GeSiC2 in P-4m2 by TM -> volume per atom 11.0 Å3/atom
AuCu in Pmma by PBEsol -> volume per atom 14.2 Å3/atom; vs measured: AuCu (P4/mmm): volume 14.39 Å³/atom (diffraction)